Calculated properties

Q: What does DFT (PBEsol) give for tetragonal Ni3Fe2Mn in P4/nmm, no. 129?
A: The net spin moment is 1.40 μ_B/atom.

Q: What does DFT (PBEsol) give for a neutral indium-on-aluminum antisite defect (site 4 of 5) in triclinic Al5InP2As4 in P1, no. 1 (24-atom cell, from the pure elements)?
A: The formation energy E_f is 0.61 eV.

Task: estimate the DFT (r2SCAN) result for a neutral missing tin atom in cubic SnPtMg in F-43m, no. 216 (24-atom cell).
Answer: average displacement of first-nearest-neighbor atoms away from the defect site 0.130 Å and largest displacement magnitude among host-lattice atoms 0.130 Å

Task: estimate the DFT (PBEsol) result for the (110) monoclinic Ta2TiC2 surface in C2/c, no. 15 (4.4 Å film).
Answer: E_surf 3.52 J/m^2

Q: What does MACE-MPA-0 (machine-learned potential) give for the (100) orthorhombic Al2NiY surface in Cmmm, no. 65 (4.2 Å film)?
A: The E_surf is 1.29 J/m^2.

Task: estimate the DFT (r2SCAN) result for a neutral bismuth-on-yttrium antisite defect in orthorhombic BiY2SbO8 in Cmmm, no. 65 (24-atom cell, from the pure elements).
Answer: formation energy E_f 7.01 eV

Q: What does PET-OMat-S (machine-learned potential) give for hexagonal GaAl5Ag12 in P-62m, no. 189?
A: The B_0 is 89 GPa.

Q: What does r2SCAN+SOC give for the (0001) trigonal In7Mg2 surface in P-31m, no. 162 (7.3 Å film) (remark: doubtful: the k-mesh, or the interpolation on it, may be too coarse)?
A: The work function φ is 4.30 eV.

Q: What does PET-OMAD-S (machine-learned potential) give for Zn8AlGa in C2/m?
A: The shear modulus (VRH average) is 14.04 GPa, the VRH Young's modulus is 39.79 GPa, the highest phonon frequency at q = 0 for the cell used in the calculation is 299.6 cm^-1, the isotropic Poisson ratio (VRH) is 0.417, the longitudinal wave velocity of the polycrystalline aggregate is 3.754 km/s and the aggregate shear-wave velocity V_S is 1.417 km/s.

Q: What does PBEsol+SOC give for rock salt ScSe in Fm-3m, no. 225?
A: The computed band gap is 0.00 eV.

Task: estimate the DFT (PBEsol) result for manganese-site lutetium in L10 AlMn (1 in 16).
Answer: density of states N(E) averaged over approximately E_F ± 0.4 eV 0.626 states/eV per atom, electron spin polarization in an energy window around E_F -33.10 % and largest atomic spin magnetic moment 2.510 μB

Task: estimate the r2SCAN+SOC result for the (001) surface of MgAgF4 in P21/c (13.5 Å film) (remark: doubtful: it includes the strain energy of another functional's geometry).
Answer: E_surf 0.65 J/m^2

Task: estimate the DFT (PBEsol) result for Hf2CoAu in P21/m.
Answer: average volume per atom 17.3 Å³/atom

Q: What does DFT (r2SCAN) give for the (10-10) D019 Fe3Ge surface (13.1 Å film)?
A: The density of states N(E) averaged over approximately E_F ± 0.2 eV is 0.557 states/eV per atom, the electron spin polarization in an energy window around E_F is -26.91 % and the largest atomic spin magnetic moment is 2.740 μB.

Q: What does HSE06@PBE give for the (001) surface of GeSiO4 in P21/c (4.7 Å film)?
A: The ionization energy is 9.41 eV.

Task: estimate the DFT (r2SCAN) result for the (001) monoclinic RuGdO4 surface in P2_1/c, no. 14 (7.2 Å film) (remark: not the ground state; doubtful: it includes the strain energy of another functional's geometry).
Answer: E_surf 1.22 J/m^2

Task: estimate the mBEEF result for a neutral missing carbon atom (next to 3 Al and 3 Ta) in monoclinic Ta2Al4C5 in C2/m, no. 12 (33-atom cell, from the pure elements) (remark: doubtful: it includes the strain energy of another functional's geometry).
Answer: formation energy E_f 1.12 eV

Q: What does DFT (PBEsol) give for tetragonal CrV3 in P4/mmm, no. 123 (remark: without LO-TO splitting)?
A: The top zone-centre optical mode is 302 cm^-1.

Task: estimate the DFT (PBEsol) result for Hf2CoAl8 in Cmmm.
Answer: density of states N(E) averaged over approximately E_F ± 0.4 eV 0.374 states/eV per atom

Q: What does DFT (r2SCAN) give for orthorhombic Ga2Zn6Ag3BO12 in I222, no. 23?
A: The average distance from Ga to its 4 nearest neighbors is 1.851 Å.

Q: What does HISS give for the (001) tetragonal LuPO4 surface in I4_1/a, no. 88 (11.0 Å film)?
A: The conduction band minimum below the vacuum level is 1.55 eV.

Q: What does HISS give for orthorhombic TlHg2WF6 in Immm, no. 71?
A: The density of states N(E) averaged over approximately E_F ± 0.2 eV is 0.557 states/eV per atom.

Q: What does hybrid DFT (HSE06) give for the (10-10) hexagonal GaPdMg surface in P-62m, no. 189 (21.3 Å film) (remark: doubtful: it includes the strain energy of another functional's geometry)?
A: The E_surf is 1.08 J/m^2.

Q: What does hybrid DFT (HSE06) give for orthorhombic RhZnMgO4 in Imma, no. 74?
A: The density of states N(E) averaged over approximately E_F ± 0.4 eV is 0.003 states/eV per atom and the largest atomic spin magnetic moment is 0.628 μB.

Q: What does hybrid DFT (HSE06) give for indium-site cadmium in trigonal CrInBaF6 in P3m1, no. 156 (1 in 6) (remark: doubtful)?
A: The computed largest gap near E_F is 1.711 eV.

Q: What does r2SCAN+D3(BJ)-ATM give for the (10-11) AlB2-type VB2 surface in P6/mmm, no. 191 (15.6 Å film)?
A: The density of states N(E) averaged over approximately E_F ± 0.2 eV is 0.350 states/eV per atom.

Task: estimate the PET-MAD-S 1.6 (machine-learned potential) result for the (10-10) surface of Hf4CN3 in P-3m1 (8.2 Å film).
Answer: E_surf 2.63 J/m^2

Q: What does DFT (PBEsol) give for the (100) monoclinic Al6P5Sb surface in C2, no. 5 (11.8 Å film)?
A: The E_surf is 0.96 J/m^2.

Q: What does r2SCAN+D3(BJ) give for the (11-20) hexagonal AuBaO2 surface in P6_3/mmc, no. 194 (4.2 Å film)?
A: The work function φ is 4.79 eV.

Q: What does hybrid DFT (HSE06) give for MgZn2O3 in P-3m1?
A: The computed band gap is 3.73 eV.
When MgZn2O3 (alloy, P63mc) is measured, the band gap is 3.99 eV (film, optical transmission).

Q: What does DFT (PBEsol) give for the (110) cubic AlCo2Si surface in Fm-3m, no. 225 (5.9 Å film)?
A: The net spin moment is 0.00 μ_B/atom.

Task: estimate the DFT (r2SCAN) result for the (11-20) hexagonal AlAuNb surface in P6_3/mmc, no. 194 (8.8 Å film).
Answer: work function φ 4.68 eV